DFT results

iron monosilicide (#225) | DFT-PBE (remark: not the ground state) | density of states within about 0.2 eV of the Fermi level: 1.414 states/eV per atom | mean Fermi velocity: 2.600 10⁵ m/s | spin polarisation near the Fermi level: -62.65 % | largest spin moment on one atom: 1.282 μB
Cu₂MgSiO₄ (#164) | rigid-ion Morse (force field) | lowest optical phonon at the zone centre (negative if imaginary): -178.8 cm⁻¹
Pb₂SnSe₃ (#164), at 2 GPa | MACE-MPA-0 (machine-learned potential) | lowest optical phonon at the zone centre (negative if imaginary): 46.61 cm⁻¹
In2Pb (Fd-3m) | PBE+rVV10L | calculated band gap: 0.00 eV
ordered In₀.₅Ga₀.₅N (#156), -3% biaxial strain in the (11-20) plane | PBE0 | calculated band gap: 1.95 eV [observed: In0.5Ga0.5N (alloy, wurtzite, P63mc): band gap = 1.75 eV (film, 295 K, optical absorption)]
KScHf2O6 (Amm2) | SevenNet-l3i5 (machine-learned potential) (remark: without LO-TO splitting) | highest zone-center phonon: 777 cm-1
ditantalum pentoxide (#12), started as C2 | SevenNet-l3i5 (machine-learned potential) | energy relative to the C2/m structure: 0.00 meV/atom
MgLu2C2 (P-3m1) | PET-OMAD-S (machine-learned potential) | shear modulus (Hill average): 31.80 GPa | Young's modulus (Hill average): 87.54 GPa | elastic constant C11: 167.9 GPa | elastic constant C12: 99.17 GPa | elastic constant C13: 90.03 GPa | elastic constant C33: 169.2 GPa
B2 CoGa (#221), +3% biaxial strain in the (110) plane | DFT-PBEsol | lowest optical phonon at the zone centre (negative if imaginary): 188.2 cm⁻¹
Sc₂TlP₃ (#187) | WC | density of states within about 0.2 eV of the Fermi level: 0.307 states/eV per atom
CoNi3Si4 (Pm), +4.5% biaxial strain in the (010) plane | rSCAN | density of states within about 0.2 eV of the Fermi level: 0.347 states/eV per atom
Co₂PdNi₄ (#166) | PET-OMat-S (machine-learned potential) | volume: 11.6 Å³/atom
ZrTi₂MoN₄ (#160), at 3 GPa | DFT-PBE | volume: 10.2 Å³/atom
MoSn₂ (#180) | DFT-PBE | formation energy: 0.19 eV/atom
CoNiIn₂ (#123), -1.6% biaxial strain in the (001) plane | MACE-MPA-0 (machine-learned potential) | lowest optical phonon at the zone centre (negative if imaginary): 104.4 cm⁻¹
Li2NbSbO6 (R3) | LAK | calculated smallest direct gap: 3.671 eV